MACE-MPA-0 (machine-learned potential) predicts that tungstic oxide (Cmcm) (+3% [001]/[100] shear strain) (remark: without LO-TO splitting) has a maximum zone-center phonon frequency (no LO-TO splitting) of 868 cm-1.

GFN1-xTB (tight binding) predicts that platinum(IV) sulfide (P-3m1) (+1% biaxial strain parallel to (0001)) (remark: without LO-TO splitting) has a maximum zone-center phonon frequency (no LO-TO splitting) of 272 cm-1. Experiment gives PtS2 (P-3m1) a highest zone-centre phonon of 343 cm⁻¹ (film, Raman).

DFT-PBE predicts that B2 BeTi (remark: without LO-TO splitting) has a maximum zone-center phonon frequency (no LO-TO splitting) of 472 cm-1.

DFT-PBEsol gives a two-dimensional crystal of GeSSe (in-plane εxx = εyy = -1%) (remark: doubtful: the k-mesh, or the interpolation on it, may be too coarse; without LO-TO splitting) a maximum zone-center phonon frequency (no LO-TO splitting) of 365 cm-1.

PET-OMat-S (machine-learned potential) gives Ca2Ti2MnO8 (C2/m) (remark: without LO-TO splitting) a maximum zone-center phonon frequency (no LO-TO splitting) of 659 cm-1.

PET-MAD-S 1.6 (machine-learned potential) gives hexagonal-diamond germanium (P6_3/mmc) (+2.4% equibiaxial strain in (0001), other strain components zero) (remark: without LO-TO splitting) a maximum zone-center phonon frequency (no LO-TO splitting) of 279 cm-1. Measurements on unstrained Ge (4-layer polytype, P63/mmc) find a highest zone-centre phonon of 299 cm⁻¹ (powder, Raman).

MACE-MPA-0 (machine-learned potential) predicts that ScSr2TaO6 (Pmm2) (remark: without LO-TO splitting) has a maximum zone-center phonon frequency (no LO-TO splitting) of 786 cm-1.

MACE-MPA-0 (machine-learned potential) predicts that aluminium nitride (remark: without LO-TO splitting) has a maximum zone-center phonon frequency (no LO-TO splitting) of 722 cm-1. Measurements on AlN (F-43m) find a highest zone-centre phonon of 646 cm⁻¹ (film, infrared spectroscopic ellipsometry).

DFT (LDA) gives half-Heusler MgNiBi (F-43m) (3 GPa) (remark: without LO-TO splitting) a maximum zone-center phonon frequency (no LO-TO splitting) of 248 cm-1.

DFT-PBEsol predicts that Na2NiO2 (Immm) (+3% uniaxial strain along [100]) (remark: without LO-TO splitting) has a maximum zone-center phonon frequency (no LO-TO splitting) of 586 cm-1.

PET-OMat-S (machine-learned potential) gives ScNbSn2 (Pmn2_1) (remark: without LO-TO splitting) a maximum zone-center phonon frequency (no LO-TO splitting) of 222 cm-1.

GFN1-xTB (tight binding) gives BN (Fmm2) (remark: without LO-TO splitting) a maximum zone-center phonon frequency (no LO-TO splitting) of 1255 cm-1. Experimentally, BN (hexagonal, P63/mmc) has a highest zone-centre phonon of 1370 cm⁻¹ (Lorentz oscillator parameters from literature infrared data).